formula; symmetry; theory; volume [Å³ per atom]; lab value
AlZn3Zr2; R-3m; GGA-PBEsol; 16.4; -
HfRhSn; P-62c; r2SCAN meta-GGA; 18.6; -
Sc5Sb4Te; Immm; r2SCAN+rVV10; 25.1; -
BaPd2Al; Pmmn; r2SCAN meta-GGA; 23.9; -
BaSrCeZrO6; P21; r2SCAN meta-GGA; 15.5; -
TiGe2O6; P42/mnm; r2SCAN meta-GGA; 9.7; -
Ir3S8; R-3; r2SCAN meta-GGA; 16.7; -
MoW7; Im-3m; r2SCAN meta-GGA; 15.9; -
ZnY4S2; Cmcm; r2SCAN meta-GGA; 24.2; -
In3S4; Fd-3m; r2SCAN meta-GGA; 24.1; volume 22.02 Å³/atom (diffraction)
AlFeSr2O6; Fm-3m; r2SCAN+U; 10.8; -
PdVTi2; P4/mmm; r2SCAN meta-GGA; 15.4; -